- La2Sb (#139), under biaxial strain of +1.2% in the (001) plane: r2SCAN meta-GGA volume 33.6 Å³/atom; vs measured: unstrained La2Sb (I4/mmm): volume = 32.32 Å³/atom (diffraction)
- C18H8N4O2 (#12): r²SCAN+D3(BJ)-ATM volume 9.7 Å³/atom; vs measured: volume = 10.04 Å³/atom (296 K, diffraction)
- Cs2NaZnF6 (#225), under biaxial strain of +1% in the (111) plane: r2SCAN meta-GGA volume 16.7 Å³/atom
- V9MoW (#8), P = 1.5 GPa: SG4 volume 13.4 Å³/atom
- Sc4Mn2Fe2Si3Ge (Pm): r2SCAN meta-GGA volume 16.3 Å³/atom
- Ga5N3As2 (#160): DFT (PBEsol) volume 15.4 Å³/atom
- Hf3TiC2Se2 (P-3m1): SevenNet-l3i5 (machine-learned potential) volume 15.5 Å³/atom
- Sr2IrO4 (distrontium iridium tetroxide) (#10): HSE06 hybrid DFT volume 16.7 Å³/atom; vs measured: Sr2IrO4 (I41/acd): volume = 13.89 Å³/atom (diffraction)
- Ca5PdCu4 (#123): PET-OMAD-S (machine-learned potential) volume 21.3 Å³/atom
- Zn5Hg2Se7 (R3m): PET-OMat-S (machine-learned potential) volume 25.6 Å³/atom
- In2Al4AsPSb4 (#8): DFT (PBEsol) volume 28.3 Å³/atom
- AuCd-type MoPt: r2SCAN meta-GGA volume 15.1 Å³/atom
- USbTe (I4/mmm): r2SCAN meta-GGA volume 29.4 Å³/atom; vs measured: USbTe (P4/nmm): volume = 28.15 Å³/atom (diffraction)
- Tl2TeO2F4 (I4/m): HSE06 hybrid DFT volume 19.6 Å³/atom
- GePbC2 (#156): DFT-LDA volume 15.0 Å³/atom
- ScSb (scandium antimonide) (#194), initialized in the NiAs-type phase: r2SCAN meta-GGA volume 26.0 Å³/atom; vs measured: ScSb (Fm-3m): volume = 25.14 Å³/atom (diffraction)
- Zr6IrSe2 (#189): SevenNet-l3i5 (machine-learned potential) volume 20.3 Å³/atom
- MnFe9CoPt (#139), I4/mmm ordered phase, 0% dissimilar pairs: DFT (PBEsol) volume 11.4 Å³/atom
- Cu2CrGeSe4 (#31): DFT (PBEsol) volume 21.6 Å³/atom
- AgAuAl (#42): DFT (PBEsol) volume 16.1 Å³/atom
- NbMo6 (#166), under biaxial strain of +1.2% in the (0001) plane: MACE-MPA-0 (machine-learned potential) volume 16.2 Å³/atom
- La3TiAl2O9 (#164): r2SCAN meta-GGA volume 11.3 Å³/atom
- CaGa2GeO6 (#148): HSE06 hybrid DFT volume 12.0 Å³/atom
- Ti2Al7 (Fmmm): r2SCAN meta-GGA volume 15.9 Å³/atom
- Cs2SnCl2At2 (#139), P = 1 GPa: PET-MAD-S 1.6 (machine-learned potential) volume 41.5 Å³/atom
- Ti7AlN2 (Fm-3m): MACE-MPA-0 (machine-learned potential) volume 14.2 Å³/atom
- SrTa2O6 (strontium metatantalate) (#12), under biaxial strain of +1% in the (100) plane: HSE06 hybrid DFT volume 15.0 Å³/atom; vs measured: unstrained SrTa2O6 (Pnma): volume = 13.12 Å³/atom (diffraction)
- ScSi2 (scandium disilicide) (#141): PET-MAD-S 1.6 (machine-learned potential) volume 17.1 Å³/atom; vs measured: ScSi2 (P6/mmm): volume = 14.97 Å³/atom (diffraction)
- Rb2UBr6 (Fm-3m): PET-OMat-S (machine-learned potential) volume 39.5 Å³/atom
- FeCo3Ni4 (#71), under biaxial strain of +0.8% in the (100) plane: MACE-MPA-0 (machine-learned potential) volume 11.1 Å³/atom
- NiAs-type magnesium telluride (#194), under biaxial strain of +1.5% in the (0001) plane: PET-OMAD-S (machine-learned potential) volume 26.2 Å³/atom; vs measured: unstrained MgTe (P63mc): volume = 33.00 Å³/atom (diffraction)
- SnC2N2Se2 (#2), P = 2 GPa: rev-vdW-DF2 volume 19.1 Å³/atom